Calculated properties

compound & symmetry & case & expt. & method & atomic volume [Å³/atom] \\
\hline
Ag₂ScGe & No. 123 & - & - & DFT-HSE06 & 18.6 \\
Cd₃ZnS₂Te₂ & No. 156 & - & - & optB88-vdW+U & 28.9 \\
VCrB₂ & No. 38 & P = 10 GPa & - & SOGGA11 & 8.8 \\
BaSrZr₂O₆ & No. 187 & - & - & DFT-PBEsol & 14.9 \\
NaAu₂AlF₆ & No. 148 & - & - & MS-B86bl & 14.0 \\
Ga₂NAs & No. 156 & +1% equibiaxial strain in (112̄0) & - & SevenNet-0 (machine-learned potential) & 18.0 \\
ScPt₂Ga & No. 119 & - & - & AM05 & 15.6 \\
MgZnO₂ & No. 12 & ε_[010] = -3%, uniaxial & - & MACE-MPA-0+D3(BJ) (machine-learned potential) & 9.5 \\
ZrMo2O8 & P-3m1 & - & ZrMo2O8 (C2/c): volume = 13.00 Å³/atom (diffraction) & HSE06+D3(BJ) & 15.4 \\
MoAl & No. 65 & - & - & DFT-PBEsol & 14.9 \\
In₃Ga₂P₂Sb₃ & No. 5 & -1.6% equibiaxial strain in (010) & - & MACE-MPA-0 (machine-learned potential) & 28.9 \\
Ca₃AuSn₂ & No. 123 & - & - & DFT-r2SCAN & 26.5 \\